Computed values

With MACE-MPA-0+D3(BJ) (machine-learned potential), we obtain for α-cristobalite GeO2 in P41212 (+1.6% biaxial strain in the (100) plane) a strain energy per atom of 1.277 meV/atom and an average of the two in-plane principal stresses (tension taken as positive) of 0.826 GPa.

Calculations on TaCo3 in R-3m with DFT-LDA (remark: doubtful: it includes the strain energy of another functional's geometry) yield a formation energy from the elements of -0.33 eV per atom.

Calculations on ZnTlGaSe₂Te₂ in C2 (lattice fixed to that of ZnInGaSe₂Te₂) with TASK yield a calculated E_g^dir of 1.016 eV.

With DFT (PBEsol), we obtain for C₄H₇BrINS₂ in Cc a formation energy from the elements of -0.17 eV per atom.

Calculations on Bi2Pb2O7 in Fd-3m with r2SCAN meta-GGA yield a harmonic average of the effective mass of holes over crystal directions of 4.346 m₀.

Calculations on YMnFeSi₂ (yttrium manganese iron silicide) in F222 (under 3 GPa) with DFT-LDA yield a calculated electronic band gap of 0.00 eV.

With r2SCAN meta-GGA, we obtain for Ta₈Ni₃Pt intermetallic in I4₁22 a crystallographic density D_x of 15.73 g/cm³, an avg. NN distance r_NN of 2.560 Å, a unit-cell parameter a of 8.848 Å and a unit-cell parameter c of 9.812 Å.

With HISS, we obtain for ZrPd5Ga in P4/mmm a lowest zone-center optical phonon frequency (negative if imaginary) of 103.6 cm^-1.

With r2SCAN meta-GGA, we obtain for ScMnPd₆ intermetallic in P4/mmm a total magnetic moment per atom of 0.59 Bohr magnetons per atom.

With evGW0@r2SCAN, we obtain for CaZnSeTe in R3m a calculated E_g^dir of 1.591 eV.

With mBJ, we obtain for H6InGaN2F6 in Cm (+2% biaxial strain in the (001) plane, other dimensions held) a calculated electronic band gap of 7.74 eV.

With DFT-LDA, we obtain for L12 Fe₃Ga in Pm3̄m (-1% strain applied along the [110] axis) an average DOS within approximately ±0.2 eV of the Fermi level of 0.659 states/eV per atom, an average v_F of 2.480 10⁵ m/s, a spin polarization P close to the Fermi level of -0.25 % and a maximum local spin moment of 2.287 Bohr magnetons. As measured, unstrained Fe3Ga (Fm-3m) has an ordered moment of 1.7 μB (for Fe).

Calculations on TiCo₆Ge₆ (titanium cobalt germanide) in P6/mmm (-0.75% strain applied along the [0001] axis) with r2SCAN meta-GGA yield a unit-cell parameter a of 4.999 Å, a unit-cell parameter c of 7.545 Å, a crystallographic density D_x of 8.513 g/cm³, an avg. NN distance r_NN of 2.405 Å, a shortest bond length from Ti to its first coordination sphere of 2.514 Å and a longest center-to-vertex distance in the Ti coordination polyhedron of 3.129 Å.

With DFT (PBEsol), we obtain for orthorhombic lanthanum indium oxide in Pnma ((001) plane strained biaxially by +2.4%) a strain energy per atom of 9.926 meV/atom and an average of the two in-plane principal stresses (tension taken as positive) of 4.814 GPa.

Calculations on CrAu₅ intermetallic in Cmmm (-3.6% strain applied along the [010] axis) with DFT (PBEsol) yield a total magnetic moment per atom of 0.69 Bohr magnetons per atom.

With HSE06 hybrid DFT, we obtain for UCu₂Ge₂ (uranium copper germanide) in I4/mmm an average DOS within approximately ±0.2 eV of the Fermi level of 0.271 states/eV per atom, a spin polarization P close to the Fermi level of 44.98 % and a maximum local spin moment of 2.475 Bohr magnetons. When UCu2Ge2 (I4/mmm) is measured, the ordered moment is 1.6 μB (ThCr2Si2 type, for U).

With DFT (PBEsol), we obtain for PdCuAuIn intermetallic in Pmmm (under 1.5 GPa) an average volume per atom of 15.5 Å³ per atom.

With r2SCAN+D3(BJ), we obtain for C18H24N2O4 in P-1 (at 1 GPa) (remark: doubtful) a harmonic average of the effective mass of holes over crystal directions of 1.438 m₀.

With SCAN+rVV10, we obtain for dihafnium nitride in I4₁/amd (+2.4% strain applied along the [110] axis) a calculated electronic band gap of 0.00 eV.

With rVV10, we obtain for Sr₃Bi₂O₄Te₂ in R3̄m a formation energy from the elements of -1.77 eV per atom.

Calculations on Ag4Sn in C2/m (+2.4% biaxial strain in the (100) plane) with HSE06 hybrid DFT yield a calculated electronic band gap of 0.00 eV.

Calculations on Li₂TiN₂ (lithium titanium nitride) in P3̄m1 with HISS yield a calculated E_g^dir of 3.221 eV.

With rVV10, we obtain for rhenium oxide tetrafluoride in C2/c an average volume per atom of 14.3 Å³ per atom. Measurements on it find a volume of 14.83 Å³/atom (diffraction).

With r2SCAN meta-GGA, we obtain for niobium hemicarbide in P3̄m1 (+2.25% biaxial strain in (101̄0), no Poisson relaxation) an avg. NN distance r_NN of 2.203 Å, a shortest bond length from C to its first coordination sphere of 2.203 Å and a longest center-to-vertex distance in the C coordination polyhedron of 2.230 Å.